{"formula": "Ge₂SbScO₅", "sg": "P3m1", "xc": "SCAN", "D(E) averaged from about 0.2 eV below to about 0.2 eV above EF [states/eV per atom]": 0.209}
{"formula": "Au-Cu-Sn compound AuCuSn₈", "sg": "C222", "case": "-0.5% uniaxial deformation along [010]", "xc": "GGA-PBE", "D(E) averaged from about 0.2 eV below to about 0.2 eV above EF [states/eV per atom]": 0.441}
{"formula": "cadmium tin sulfide CdSnS₂", "sg": "P4mm", "xc": "r²SCAN", "remark": "doubtful", "D(E) averaged from about 0.2 eV below to about 0.2 eV above EF [states/eV per atom]": 0.064}
{"formula": "hafnium tungsten nitride HfWN₂", "sg": "P-6m2", "xc": "GGA-PBEsol", "D(E) averaged from about 0.2 eV below to about 0.2 eV above EF [states/eV per atom]": 0.358}
{"formula": "Mn-Fe-Pt-Pd compound MnFePtPd", "sg": "P4mm", "case": "at the lattice parameters of MnFePtNi", "xc": "GGA-PBE", "D(E) averaged from about 0.2 eV below to about 0.2 eV above EF [states/eV per atom]": 0.683, "average band velocity magnitude at EF [10⁵ m/s]": 4.163, "spin polarization near the Fermi level [%]": -29.06, "maximum local spin moment [μ_B]": 3.456}
{"formula": "Fe-Pd-Pt-Ni compound FePd₂PtNi₄", "sg": "P4mm", "case": "+1.5% uniaxial deformation along [001]", "xc": "GGA-PBE", "D(E) averaged from about 0.2 eV below to about 0.2 eV above EF [states/eV per atom]": 1.256, "spin polarization near the Fermi level [%]": -60.10, "maximum local spin moment [μ_B]": 3.031, "total energy per atom referenced to zero strain [meV/atom]": 1.066, "tension-positive uniaxial stress [GPa]": 1.829}
{"formula": "Y-Au compound YAu₂", "sg": "I4/mmm", "case": "at the lattice parameters of ScAu₂", "xc": "GGA-PBEsol", "D(E) averaged from about 0.2 eV below to about 0.2 eV above EF [states/eV per atom]": 0.329, "average band velocity magnitude at EF [10⁵ m/s]": 6.994, "Drude plasma energy ħω_p averaged over directions [eV]": 5.168, "basal-plane Drude plasma energy ħω_p [eV]": 5.294, "ħω_p,c [eV]": 4.907, "orientation-averaged ρλ product [10⁻¹⁶ Ω m²]": 14.27}
{"formula": "CuNi3", "sg": "I4/mmm", "case": "at 6 GPa", "xc": "GGA-PBE", "D(E) averaged from about 0.2 eV below to about 0.2 eV above EF [states/eV per atom]": 1.173, "average band velocity magnitude at EF [10⁵ m/s]": 2.212, "spin polarization near the Fermi level [%]": -65.87, "maximum local spin moment [μ_B]": 0.517}
{"formula": "MgInP₂C₂", "sg": "Pmm2", "xc": "GGA-PBEsol", "remark": "doubtful", "D(E) averaged from about 0.2 eV below to about 0.2 eV above EF [states/eV per atom]": 0.292}
{"formula": "Pt-Cu-Al compound PtCu₂Al₃", "sg": "P4/mmm", "xc": "revPBE", "D(E) averaged from about 0.2 eV below to about 0.2 eV above EF [states/eV per atom]": 0.263}
{"formula": "Au-Zn compound AuZn", "sg": "Pm-3m", "case": "at the lattice parameters of MnZn", "xc": "WC", "D(E) averaged from about 0.2 eV below to about 0.2 eV above EF [states/eV per atom]": 0.202, "average band velocity magnitude at EF [10⁵ m/s]": 15.49}
{"formula": "Ag₂As₂S₃Te₃", "sg": "Cm", "xc": "GGA-PBE", "D(E) averaged from about 0.2 eV below to about 0.2 eV above EF [states/eV per atom]": 0.359}
{"formula": "Hf₂Zr₂C₃N", "sg": "R-3m", "xc": "GGA-PBE", "D(E) averaged from about 0.2 eV below to about 0.2 eV above EF [states/eV per atom]": 0.151}
{"formula": "MgY4ScOs2", "sg": "R-3m", "case": "at 1.5 GPa", "xc": "GGA-PBEsol", "D(E) averaged from about 0.2 eV below to about 0.2 eV above EF [states/eV per atom]": 0.829}
{"formula": "Co", "sg": "Fm-3m", "xc": "RPBE", "D(E) averaged from about 0.2 eV below to about 0.2 eV above EF [states/eV per atom]": 1.176, "average band velocity magnitude at EF [10⁵ m/s]": 3.826, "spin polarization near the Fermi level [%]": -76.12, "maximum local spin moment [μ_B]": 1.686, "experimental value": "Co (cubic close-packed (fcc), nanocrystalline, Fm-3m): ordered moment = 1.8 μB (film, 21.6 nm, for Co, 300 K, SQUID magnetometry)"}
{"formula": "chromium germanide Cr₃Ge", "sg": "Pm-3m", "case": "-2.25% biaxial strain in (111), no Poisson relaxation", "xc": "GGA-PBEsol", "D(E) averaged from about 0.2 eV below to about 0.2 eV above EF [states/eV per atom]": 1.342, "average band velocity magnitude at EF [10⁵ m/s]": 2.392, "total energy per atom referenced to zero strain [meV/atom]": 21.64, "mean in-plane stress σ∥ (positive = tensile) [GPa]": -13.46}
{"formula": "tantalum niobium nitride Ta₅NbN₃", "sg": "Cm", "case": "biaxially strained by +2% in the (001) plane", "xc": "LAK", "D(E) averaged from about 0.2 eV below to about 0.2 eV above EF [states/eV per atom]": 0.330}
{"formula": "fluorite-type cobalt disilicide", "xc": "GGA-PBE", "D(E) averaged from about 0.2 eV below to about 0.2 eV above EF [states/eV per atom]": 0.351, "average band velocity magnitude at EF [10⁵ m/s]": 7.369}
{"formula": "Ru₂Cl₅Br", "sg": "Amm2", "case": "biaxially strained by -1.5% in the (001) plane", "xc": "rev-vdW-DF2", "D(E) averaged from about 0.2 eV below to about 0.2 eV above EF [states/eV per atom]": 0.701, "mean in-plane stress σ∥ (positive = tensile) [GPa]": -1.264}
{"formula": "MnSe", "sg": "P63/mmc", "xc": "RPBE", "remark": "not the ground state", "D(E) averaged from about 0.2 eV below to about 0.2 eV above EF [states/eV per atom]": 0.713, "average band velocity magnitude at EF [10⁵ m/s]": 4.050, "spin polarization near the Fermi level [%]": -3.04, "maximum local spin moment [μ_B]": 3.611}
{"formula": "CoPb2TeO6", "sg": "Fm-3m", "xc": "GGA-PBE", "remark": "not the ground state", "D(E) averaged from about 0.2 eV below to about 0.2 eV above EF [states/eV per atom]": 0.643, "spin polarization near the Fermi level [%]": -99.49, "maximum local spin moment [μ_B]": 2.487, "experimental value": "CoPb2TeO6 (P21/c): ordered moment = 2.43 μB (for Co, at 5 K, by neutron diffraction, on a powder)"}
{"formula": "β-tin elemental silicon", "xc": "GGA-PBE", "D(E) averaged from about 0.2 eV below to about 0.2 eV above EF [states/eV per atom]": 0.356, "average band velocity magnitude at EF [10⁵ m/s]": 12.76}
{"formula": "Pt6GaAl", "sg": "P4/mmm", "case": "at 1.5 GPa", "xc": "GGA-PBE", "D(E) averaged from about 0.2 eV below to about 0.2 eV above EF [states/eV per atom]": 0.662}
{"formula": "indium gallium antimonide In₄GaSb₅", "sg": "R3m", "case": "+1% uniaxial deformation along [11-20]", "xc": "GGA-PBE", "remark": "doubtful: the k-mesh, or the interpolation on it, may be too coarse", "D(E) averaged from about 0.2 eV below to about 0.2 eV above EF [states/eV per atom]": 0.031}